DFT results

When HgCdSTe in P4/mmm is calculated with WC, the density of states within about 0.2 eV of the Fermi energy is 0.296 states/eV per atom and the average Fermi velocity is 7.139 10⁵ m/s.

When NbW2GeSi5 in Cm is calculated with WC, the density of states within about 0.2 eV of the Fermi energy is 0.267 states/eV per atom.

When Pt2NbSe4Te2 in C2/m is calculated with DFT-LDA, the density of states within about 0.2 eV of the Fermi energy is 0.747 states/eV per atom.

When PbBeCTe in I2_12_12_1 is calculated with r2SCAN+D3(BJ), the density of states within about 0.2 eV of the Fermi energy is 0.362 states/eV per atom.

When AlB2-type Al2Th is calculated with r²SCAN, the density of states within about 0.2 eV of the Fermi energy is 0.205 states/eV per atom and the average Fermi velocity is 4.431 10⁵ m/s.

When Mo3WZrHf in R3m is calculated with PW91, the density of states within about 0.2 eV of the Fermi energy is 0.515 states/eV per atom.

When Ir6GeSi2 in P-62m is calculated with PBEsol+SOC, the density of states within about 0.2 eV of the Fermi energy is 0.829 states/eV per atom.

We ran DFT-LDA on a freestanding sheet of nickel(II) telluride and found that its density of states within about 0.2 eV of the Fermi energy is 0.986 states/eV per atom.

When MoCrC2 in P63/mmc (+1% biaxial strain in the (0001) plane) is calculated with GGA-PBEsol (remark: doubtful: the average over energy may be far from the value at the Fermi level itself, and can even change the other way), the density of states within about 0.2 eV of the Fermi energy is 0.319 states/eV per atom.

When Pd5La in P6/mmm is calculated with GGA-PBE (remark: doubtful: the average over energy may be far from the value at the Fermi level itself, and can even change the other way), the density of states within about 0.2 eV of the Fermi energy is 0.796 states/eV per atom.

We ran GGA-PBEsol on CuInO2 in P4mm (at 4 GPa) and found that its density of states within about 0.2 eV of the Fermi energy is 0.294 states/eV per atom and its average Fermi velocity is 5.673 10⁵ m/s.

We ran vdW-DF2 on Au5Ba in P6/mmm and found that its density of states within about 0.2 eV of the Fermi energy is 0.437 states/eV per atom.

We ran r²SCAN on TiMg2B6 in C2/m (at the lattice parameters of Mg2MnB6) and found that its density of states within about 0.2 eV of the Fermi energy is 0.201 states/eV per atom.

We ran GGA-PBE on alpha-Sn in Fd-3m and found that its density of states within about 0.2 eV of the Fermi energy is 0.077 states/eV per atom, its G_VRH is 20.54 GPa, its Hill-averaged Young's modulus is 51.29 GPa, its stiffness matrix element C11 is 53.52 GPa, its stiffness matrix element C12 is 24.23 GPa and its stiffness matrix element C44 is 25.77 GPa. Experiment gives Sn (Fd-3m) a C11 of 69 GPa (inelastic neutron scattering), a C12 of 29 GPa (diamond) and a C44 of 36.2 GPa (gray tin). Experiment gives Sn (I41/amd) a shear modulus of 20.8 GPa. Experiment gives Sn (tetragonal, I41/amd) a Young's modulus of 49.9 GPa.

We ran rev-vdW-DF2 on Nb2RbO5 in Cmmm (under biaxial strain of -2.25% in the (001) plane) and found that its density of states within about 0.2 eV of the Fermi energy is 0.190 states/eV per atom, its E_strain is 18.91 meV/atom and its mean in-plane stress σ∥ (positive = tensile) is -11.15 GPa.

When SnCa2PCl3 in P4/mmm is calculated with GGA-PBE (remark: doubtful: the k-mesh, or the interpolation on it, may be too coarse), the density of states within about 0.2 eV of the Fermi energy is 0.117 states/eV per atom.